DFT results

rhombohedral SnTa3Rb2Sb4 (R-3m, No. 166) was studied in r2SCAN+rVV10, where its calculated bandgap equals 0.00 eV.
Within HSE06 hybrid DFT, Rb2Li3InO4 (Ibam) is found to have a calculated bandgap of 4.14 eV.
zinc-blende BeSe (F-43m) was studied in HSE06 hybrid DFT, where its calculated bandgap equals 3.49 eV. Experimentally, it has a band gap of 4.0 eV.
Within HSE06 hybrid DFT, tetragonal HfBa2Se4 (I4/mmm, No. 139) is found to have a calculated bandgap of 1.16 eV.
rhombohedral Sc2CBr2 (R-3m, No. 166) was studied in HSE06 hybrid DFT, where its calculated bandgap equals 1.37 eV.
Within HSE06 hybrid DFT, tetragonal cadmium chloride (I41/amd, No. 141) is found to have a calculated bandgap of 4.43 eV. When CdCl2 (R-3m) is measured, the band gap is 6.4 eV (single crystal, near-normal-incidence reflectance).
triclinic RhSbF8 (P-1, No. 2) was studied in r2SCAN+rVV10, where its calculated bandgap equals 1.69 eV.
rhombohedral Hf2NiTe2 (R3m, No. 160) was studied in r2SCAN+rVV10, where its calculated bandgap equals 0.00 eV.
orthorhombic AlMg2Li2P3 (Imm2, No. 44) was studied in HSE06 hybrid DFT, where its calculated bandgap equals 2.18 eV.
Within r2SCAN meta-GGA, tetragonal Be4Sr3N4Te (I4/mcm, No. 140) is found to have a calculated bandgap of 1.58 eV.
L12 Pt3Ti was studied in r2SCAN meta-GGA, where its calculated bandgap equals 0.00 eV.
tetragonal Bi2Sr4O (I4/mmm, No. 139) was studied in r2SCAN+rVV10, where its calculated bandgap equals 1.22 eV.
Within r2SCAN+rVV10, tetragonal InTe (I4/mcm) is found to have a calculated bandgap of 0.00 eV. Experimentally, it has a band gap of 0.4 eV (tetragonal TlSe-type, 77 K, scanning tunnelling spectroscopy).
orthorhombic SnHfO4 (Cmmm, No. 65) was studied in HSE06 hybrid DFT, where its calculated bandgap equals 4.17 eV.
MgGaAlTe4 (I-4) was studied in HSE06 hybrid DFT, where its calculated bandgap equals 2.15 eV.
Within r2SCAN+rVV10, cubic BiPdSrBa (F-43m, No. 216) is found to have a calculated bandgap of 0.00 eV.
Within HSE06 hybrid DFT, tetragonal AgNaCs2H4 (I-4, No. 82) is found to have a calculated bandgap of 3.64 eV.
Rb2ScInO4 (P2/m) (start: r²SCAN) was studied in GW (G0W0 from r2SCAN), where its calculated bandgap equals 4.91 eV.
rhombohedral Gd4Ba3O9 (R3, No. 146) was studied in r2SCAN meta-GGA, where its calculated bandgap equals 3.50 eV.
Within GGA-PBE, Pd2TlIn2 (P-3m1) is found to have a calculated bandgap of 0.00 eV.
Within evGW0, α-sodium aluminate is found to have a calculated bandgap of 8.85 eV.
trigonal AlBe4LiN4 (P-3m1, No. 164) was studied in r2SCAN meta-GGA, where its calculated bandgap equals 4.48 eV.
Within r2SCAN+rVV10, hexagonal AuBO3 (P63/mmc, No. 194) is found to have a calculated bandgap of 0.80 eV.
Li2MgGeO4 (P21/c) was studied in r2SCAN meta-GGA, where its calculated bandgap equals 4.71 eV. In experiments on Li2MgGeO4 (orthorhombic Pmn2_1, Pmn21), the band gap is 5.47 eV (powder, 300 K, diffuse reflectance spectroscopy).
orthorhombic Ir2ThLa (Pmmn, No. 59) was studied in GGA-PBE, where its calculated bandgap equals 0.00 eV.
delafossite CuTaN2 (R-3m) was studied in HSE06 hybrid DFT, where its calculated bandgap equals 1.51 eV. Experimentally, it has an optical gap of 1.5 eV (powder, diffuse reflectance).
Within r2SCAN+rVV10, tetragonal WZnS4 (I-4, No. 82) is found to have a calculated bandgap of 0.90 eV.
orthorhombic GaTeI (Pmn21, No. 31) was studied in HSE06 hybrid DFT, where its calculated bandgap equals 2.18 eV.
Within HSE06 hybrid DFT, cubic rhenium sulfide selenide (F-43m, No. 216) is found to have a calculated bandgap of 1.08 eV. Experiment gives ReSeS (alloy, P-1) an optical gap of 1.39 eV (exciton peak in optical absorption).
Within HSE06 hybrid DFT, B2 rubidium chloride is found to have a calculated bandgap of 6.50 eV. Experiment gives RbCl (rocksalt, Fm-3m) a band gap of 8.2 eV (80 K, direct, Γ15(3/2)-Γ1 interband threshold, optical absorption).
Within HSE06 hybrid DFT, sulvanite copper niobium selenide (P-43m, No. 215) is found to have a calculated bandgap of 2.16 eV. Experimentally, Cu3NbSe4 (P-43m) has a band gap of 2.14 eV (powder, optical absorption).
Within HSE06 hybrid DFT, triclinic TaTe2I2 (P-1, No. 2) is found to have a calculated bandgap of 1.03 eV.